First-principles data

RuPt (Pmma, orthorhombic); PBEsol; atomic volume 14 Å³/atom
ScInSnAl (Pmmm, orthorhombic); PET-MAD-S 1.6 (machine-learned potential); atomic volume 21 Å³/atom
monoclinic nitrogen dioxide, at 4 GPa; HSE06+D3; atomic volume 11 Å³/atom [measured: NO2 (P21/c) at ambient pressure: volume = 13.54 Å³/atom (228 K, diffraction)]
mercury sulfide (P4_2/mnm, tetragonal); MS0; atomic volume 27 Å³/atom [measured: HgS (F-43m): volume = 25.05 Å³/atom (diffraction)]
Ba2InO4 (I4/mmm, tetragonal); vdW-DF2; atomic volume 18 Å³/atom
In3AlAs2Sb2 (Cmm2, orthorhombic); r2SCAN+rVV10; atomic volume 30 Å³/atom
Ag2Zn2In2TeSe5 (P1, triclinic); HISS+SOC; atomic volume 27 Å³/atom
ordered AlSe0.5S0.5 (R3m, rhombohedral); PET-MAD-S 1.6+D3(BJ) (machine-learned potential); atomic volume 23 Å³/atom
ScNb2Al4 (I4/mmm); r2SCAN; atomic volume 18 Å³/atom
Ca2AuGa (Fm-3m); PBEsol; atomic volume 23 Å³/atom
Sc8Zr2ZnHg (I4/mmm, tetragonal), -2% uniaxial strain along [110]; PET-OMAD-S (machine-learned potential); atomic volume 22 Å³/atom
germanium ditelluride (P2_1/c, monoclinic); LDA; atomic volume 30 Å³/atom
LaNiSb (P6_3/mmc, hexagonal); PBEsol; atomic volume 23 Å³/atom
BaSr (Pm-3m); MACE-MPA-0 (machine-learned potential); atomic volume 58 Å³/atom
BiSbSeTe2 (P2/m), +1.5% uniaxial strain along [010]; r2SCAN+rVV10; atomic volume 32 Å³/atom
In5As2Sb3 (Imm2); LDA; atomic volume 31 Å³/atom
SrCa3Ag6In2 (Pm, monoclinic); r2SCAN; atomic volume 25 Å³/atom
MgZn2O3 (I-4m2), at 4 GPa; TM; atomic volume 12 Å³/atom
InAlSe2Te (Cm, monoclinic), -1.6% biaxial strain in the (001) plane; HSE06+D3(BJ); atomic volume 24 Å³/atom
Cd4Zn3Se7 (R3m, rhombohedral); r2SCAN; atomic volume 26 Å³/atom
CaF2-type nickel disilicide, +3% uniaxial strain along [110]; HSE06; atomic volume 13 Å³/atom [measured: unstrained NiSi2 (Fm-3m): volume = 13.17 Å³/atom (diffraction)]
Ta3Nb2Bi (Cmmm, orthorhombic); PBEsol; atomic volume 19 Å³/atom
cesium dichloroiodide (P6_3/mmc, hexagonal); HSE06; atomic volume 54 Å³/atom [measured: CsICl2 (R-3m): volume = 35.27 Å³/atom (diffraction)]
Bi2O2S (Pnnm); r2SCAN; atomic volume 18 Å³/atom
orthorhombic copper germanium selenide (Imm2, orthorhombic); r2SCAN+SOC; atomic volume 22 Å³/atom [measured: Cu2GeSe3 (Cc): volume = 21.48 Å³/atom (293 K, diffraction)]
CoCuAl2 (Fm-3m, cubic); PBEsol; atomic volume 12 Å³/atom
Y3MoRu4 (P4/mmm, tetragonal); LAK; atomic volume 19 Å³/atom
LaAgAu3In (R3m, rhombohedral); HSE06; atomic volume 21 Å³/atom
hafnium monosulfide (P6_3/mmc, hexagonal); OFR2; atomic volume 17 Å³/atom
LiBiH6 (P312); r2SCAN; atomic volume 11 Å³/atom
BeZn3Te2S2 (C2, monoclinic); r2SCAN; atomic volume 22 Å³/atom
Cu5Ga (Cmmm, orthorhombic); LDA; atomic volume 12 Å³/atom